First-principles data

Task: estimate the HSE06@PBE result for K$_3$NaSe$_2$O$_6$ in P$\bar{3}$, trigonal.
Answer: calculated min. direct gap 6.074 eV

Task: estimate the GGA-PBEsol result for Fe₄MgNiO₈ in R3m (remark: not the ground state; doubtful: the cell isn't fully relaxed).
Answer: mean density of states in a window of roughly ±0.4 eV centred on E$_F$ 0.802 states/eV per atom, spin polarization near E$_F$ -55.57 % and highest spin magnetic moment among all atomic sites 3.371 μ_B

Task: estimate the PBEsol+SOC result for a two-dimensional structure of Ga$_2$SeS (remark: doubtful).
Answer: CBM depth below vacuum 3.8 eV

Task: estimate the PBE+D3(BJ) result for InSn in P6$_3$/mmc, hexagonal (biaxially strained by +1% in the (11$\bar{2}$0) plane, cell otherwise fixed) (remark: doubtful).
Answer: mean density of states in a window of roughly ±0.2 eV centred on E$_F$ 0.567 states/eV per atom and mean Fermi speed 10.59 10⁵ m/s

Measurements on SrB6 (Pm-3m) find a band gap of 1.15 eV (cubic hexaboride, single crystal, ARPES).
Task: estimate the PW91 result for SrB$_6$ in Pm$\bar{3}$m, cubic.
Answer: calculated E$_g$ 0.0 eV

Task: estimate the GGA-PBE result for Li$_4$Hf$_2$SiGeO$_{10}$ in P$\bar{4}$m2, tetragonal.
Answer: cell volume per atom 11 Å^3/atom

Task: estimate the PET-OMAD-S (machine-learned potential) result for MoPAs in Cmc2$_1$, orthorhombic (+3.6% strain applied along the [100] axis).
Answer: energy relative to the unstrained structure 10.55 meV/atom and uniaxial stress (tension positive) 6.198 GPa

Task: estimate the PBE+U result for NaGd3F10 in Fm-3m.
Answer: cell volume per atom 15 Å^3/atom

Task: estimate the PBEsol+D3 result for cubic perovskite CsTlCl$_3$ in Fm$\bar{3}$m, cubic (-1.5% strain applied along the [111] axis).
Answer: effective mass of electrons 0.20 m₀

Task: estimate the MACE-MPA-0 (machine-learned potential) result for Ga$_4$C in R$\bar{3}$m, rhombohedral (-0.5% isotropic strain within the (0001) plane).
Answer: cell volume per atom 19 Å^3/atom

Q: What does TPSS give for Li$_8$S in Immm, orthorhombic?
A: The calculated E$_g$ is 0.0 eV.

Q: What does PBE0@PBE give for Ba$_2$ZnN$_2$ in I4/mmm, tetragonal (-2% isotropic strain within the (100) plane)?
A: The calculated E$_g$ is 1.7 eV.

Task: estimate the GGA-PBEsol result for MnFePd$_3$Pt$_3$ in P2/m, monoclinic (at the lattice parameters of MnFePd$_3$Ni$_3$).
Answer: mean density of states in a window of roughly ±0.2 eV centred on E$_F$ 0.770 states/eV per atom, spin polarization near E$_F$ -5.48 % and highest spin magnetic moment among all atomic sites 3.497 μ_B

Task: estimate the GGA-PBE result for Au$_2$PbSnO$_4$ in P$\bar{3}$m1, trigonal (2.5 GPa).
Answer: dilatation ΔV/V -3.230 %

Q: What does GGA-PBEsol give for Cd7ZnS4Te4 in R3m (+2% uniaxial strain along [0001])?
A: The energy relative to the unstrained structure is 2.087 meV/atom and the uniaxial stress (tension positive) is 1.290 GPa.

Task: estimate the PBE+D3(BJ) result for WMo$_3$S$_8$ in Imm2, orthorhombic (+1.6% isotropic strain within the (010) plane).
Answer: distance from sulfur to the furthest atom in its first coordination sphere 2.419 angstrom and strain perpendicular to the (010) plane -0.518 %